Computed values

## skutterudite LaOs₄Sb₁₂, at a pressure of 4 GPa
DFT (r2SCAN) results
a-axis lattice constant: 9.262 Å
volumetric mass density: 9.868 g/cm³
mean nearest-neighbour distance: 2.664 Å
minimum first-shell coordination distance d_min of Os: 2.613 Å
maximum distance from Os to its first-shell neighbors: 2.613 Å
relative change in volume ΔV/V0: -3.321 %
experimental value: LaOs4Sb12 (Im-3) at ambient pressure: a = 9.303 Å (X-ray diffraction)

## Mo2Co (Fm-3m), at 1.5 GPa
DFT-PBEsol results
a-axis lattice constant: 5.652 Å
volumetric mass density: 9.229 g/cm³
mean nearest-neighbour distance: 2.447 Å
minimum first-shell coordination distance d_min of Co: 2.447 Å
maximum distance from Co to its first-shell neighbors: 2.447 Å
relative change in volume ΔV/V0: -0.623 %

## ZnB₂CSi (Pmn2₁), at a pressure of 6 GPa
DFT-PBEsol results
a-axis lattice constant: 2.836 Å
unit cell dimension b: 10.19 Å
c: 3.849 Å
volumetric mass density: 3.797 g/cm³
mean nearest-neighbour distance: 1.833 Å
minimum first-shell coordination distance d_min of B: 1.586 Å

## WPb₂ (P6₂22), biaxial ε∥ = +2%, (0001) plane
DFT-PBEsol results
a-axis lattice constant: 5.569 Å
c: 7.433 Å
volumetric mass density: 14.93 g/cm³
mean nearest-neighbour distance: 2.937 Å
minimum first-shell coordination distance d_min of Pb: 2.937 Å
maximum distance from Pb to its first-shell neighbors: 3.808 Å

## In₄GaAlN₆ (Cm), -3.6% uniaxial deformation along [100]
DFT (r2SCAN) results
a-axis lattice constant: 5.695 Å
unit cell dimension b: 10.40 Å
c: 5.524 Å
volumetric mass density: 6.495 g/cm³
mean nearest-neighbour distance: 1.986 Å
minimum first-shell coordination distance d_min of Ga: 1.941 Å

## In₃GaP₄ (R3m), biaxial ε∥ = -1.6%, (0001) plane
DFT-PBEsol results
a-axis lattice constant: 4.015 Å
c: 40.44 Å
volumetric mass density: 4.749 g/cm³
mean nearest-neighbour distance: 2.453 Å
minimum first-shell coordination distance d_min of P: 2.350 Å
maximum distance from P to its first-shell neighbors: 2.545 Å

## CrWVO₆ (P-42₁m), biaxial ε∥ = +1.2%, (001) plane
DFT-PBEsol results
a-axis lattice constant: 4.652 Å
c: 8.651 Å
volumetric mass density: 6.789 g/cm³
mean nearest-neighbour distance: 1.942 Å
minimum first-shell coordination distance d_min of W: 1.927 Å
maximum distance from W to its first-shell neighbors: 1.966 Å

## HfZrTi₂O₈ (P2), +0.5% uniaxial deformation along [010]
DFT (r2SCAN) results
a-axis lattice constant: 4.767 Å
unit cell dimension b: 5.664 Å
c: 5.037 Å
volumetric mass density: 6.026 g/cm³
mean nearest-neighbour distance: 1.917 Å
minimum first-shell coordination distance d_min of Zr: 2.040 Å